Calculated properties

At the SevenNet-0 (machine-learned potential) level, Ni4GeSi3 (Pm) shows a volume of 12.6 Å³ per atom.
At the rigid-ion Morse (force field) level, MgZnSn4O10 (Amm2) (+2% biaxial strain in the (001) plane) shows a volume of 13.3 Å³ per atom.
According to DFT (LDA), TiAs (#225) has a volume of 16.4 Å³ per atom.
At the DFT (r2SCAN) level, CuAu-ordered InGaSb2 (P-4m2) shows a volume of 32.0 Å³ per atom.
At the MACE-MPA-0 (machine-learned potential) level, BeZnSTe (#8) (-0.8% (001) biaxial strain) shows a volume of 20.9 Å³ per atom.
At the DFT (PBEsol) level, Re3O4 (R-3m) shows a volume of 10.3 Å³ per atom.
According to DFT (PBEsol), Li3Mg3Ag2 (#38) (+2% (001) biaxial strain) has a volume of 18.5 Å³ per atom.
According to SevenNet-0 (machine-learned potential), ordered W0.5Mo0.5O3 (#11) (-1% (001) biaxial strain) has a volume of 14.4 Å³ per atom.
At the DFT (PBE) level, cassiterite (SnO2) shows a volume of 12.8 Å³ per atom. When it is measured, the volume is 11.92 Å³/atom (diffraction).
According to r2SCAN+D3(BJ), AgNO2 (#44) (+1.2% axial strain in the [100] direction) has a volume of 13.1 Å³ per atom. In the lab, unstrained AgNO2 (Imm2) shows a volume of 14.10 Å³/atom (diffraction).
At the DFT (PBE) level, SrH2 (Fm-3m) shows a volume of 16.9 Å³ per atom. Experimentally, SrH2 (Pnma) has a volume of 14.93 Å³/atom (293 K, diffraction).
According to DFT (PBEsol), ordered Si1.5Ge0.5C (#156) (at p = 2 GPa) has a volume of 12.8 Å³ per atom.
At the DFT (PBEsol) level, TiRuIrAl (#99) (-1.5% axial strain in the [001] direction) shows a volume of 13.7 Å³ per atom.
According to DFT (LDA), Fe2GaAs (P21) (+2% biaxial strain in the (001) plane) has a volume of 12.1 Å³ per atom.
At the GFN1-xTB (tight binding) level, hexagonal close-packed Pd shows a volume of 15.9 Å³ per atom. Measurements on Pd (Fm-3m) find a volume of 14.75 Å³/atom (diffraction).
At the DFT (r2SCAN) level, Cu15Al4 (#123) (-2% (001) biaxial strain) shows a volume of 12.1 Å³ per atom.
According to DFT (PBE), In2AlP2As (#44) has a volume of 25.5 Å³ per atom.
At the DFT (PBEsol) level, wurtzite ZnS (#186) (+1% axial strain in the [0001] direction) shows a volume of 19.3 Å³ per atom. Measurements on unstrained ZnS (P63mc) find a volume of 19.81 Å³/atom (diffraction).
At the PET-OMat-S+D3(BJ) (machine-learned potential) level, BiBr3 (#147) shows a volume of 37.7 Å³ per atom. Measurements on BiBr3 (C2/m) find a volume of 36.37 Å³/atom (diffraction).
At the DFT (PBE) level, CsMnI3 (P63/mmc) (-3.6% biaxial strain in the (0001) plane) shows a volume of 39.7 Å³ per atom. Experiment gives unstrained CsMnI3 (P63/mmc) a volume of 40.42 Å³/atom (diffraction).
At the DFT (PBEsol) level, MnRhNiSn (#216) (at p = 5 GPa) shows a volume of 13.9 Å³ per atom.
According to DFT (r2SCAN), AgIn (#156) (+0.8% axial strain in the [0001] direction) has a volume of 21.2 Å³ per atom.
According to PET-OMat-S (machine-learned potential), YSc4GaN6 (#8) has a volume of 11.9 Å³ per atom.
At the DFT (PBEsol) level, HfGeO4 (P-4m2) shows a volume of 10.4 Å³ per atom. In the lab, HfGeO4 (I41/a) shows a volume of 10.34 Å³/atom (diffraction).